Computed values

## Sr3Ru2CrO9 in Cmcm
DFT (r2SCAN) results
maximum spin magnetic moment on a single atom: 2.580 Bohr magnetons

## NdOI in P4/nmm, #129, under an applied pressure of 8 GPa
DFT (r2SCAN) results
maximum spin magnetic moment on a single atom: 2.674 Bohr magnetons

## cobalt aluminate (CoAl2O4) in Fd-3m, #227, +2.4% equibiaxial strain in (001)
DFT (PBE) results
maximum spin magnetic moment on a single atom: 2.679 Bohr magnetons
observed: unstrained CoAl2O4 (spinel, Fd-3m): ordered moment 1.9 μB (for Co, collinear, along [001])

## Ba2AsVO6 in Amm2, #38
hybrid DFT (HSE06) results
remark: doubtful: the k-mesh, or the interpolation on it, may be too coarse
maximum spin magnetic moment on a single atom: 0.543 Bohr magnetons

## VSeTe, sheet
DFT (PBEsol) results
maximum spin magnetic moment on a single atom: 1.006 Bohr magnetons

## iron gallium oxide Fe2GaO4 in Imma, #74, +1% equibiaxial strain in (100)
DFT (PBEsol) results
maximum spin magnetic moment on a single atom: 3.589 Bohr magnetons
E(ε) − E(0): 1.806 meV/atom
⟨σ∥⟩ (tension positive): 3.097 GPa

## calcium chromium cobalt oxide Ca4Cr6CoO16 in I-4m2, #119
DFT (r2SCAN) results
maximum spin magnetic moment on a single atom: 3.380 Bohr magnetons

## VNaO2S in P4/mmm, #123, using the NaTaO2S cell parameters
DFT (PBE) results
maximum spin magnetic moment on a single atom: 0.000 Bohr magnetons

## vanadium indium oxide VIn3O6 in R3, #146
DFT (PBEsol) results
remark: doubtful
maximum spin magnetic moment on a single atom: 1.386 Bohr magnetons

## Ni3AuAg2 intermetallic in P-3m1, #164, using the Ni3AuIn2 cell parameters
DFT (PBE) results
maximum spin magnetic moment on a single atom: 0.235 Bohr magnetons
direction-averaged Drude plasma frequency: 4.066 eV
ħω_p,ab: 3.902 eV
ħω_p,c: 4.375 eV
ρ × λ (directional average): 10.11 10⁻¹⁶ Ω m²
ab-plane ρ × λ: 10.54 10⁻¹⁶ Ω m²

## cesium vanadium bromide CsVBr3 in P63/mmc, #194, magnetic moments reversed on every other (0001) plane
DFT (PBE) results
maximum spin magnetic moment on a single atom: 2.946 Bohr magnetons
observed: CsVBr3 (CsNiCl3 type, P63/mmc): ordered moment 1.87 μB (for V, neutron diffraction)

## sodium manganese antimonide NaMnSb in P4/nmm, #129, uniaxial strain ε = -1% along [110]
DFT (PBEsol) results
maximum spin magnetic moment on a single atom: 3.584 Bohr magnetons
E(ε) − E(0): 0.392 meV/atom
stress along the uniaxial loading direction (positive for tension): -0.536 GPa
observed: unstrained NaMnSb (P4/nmm): ordered moment 4.08 μB (powder, for Mn, 24 K, neutron diffraction)

## KNaNiF4 in I4mm
DFT (r2SCAN) results
maximum spin magnetic moment on a single atom: 1.772 Bohr magnetons

## TlNiAlF6 in P-31c
PBE+U results
maximum spin magnetic moment on a single atom: 1.860 Bohr magnetons

## Ba2NiNbO6 in Fm-3m
PBE+U results
maximum spin magnetic moment on a single atom: 1.680 Bohr magnetons

## Mn4Ga5Sn intermetallic in P4/m, #83
DFT (PBE) results
maximum spin magnetic moment on a single atom: 2.980 Bohr magnetons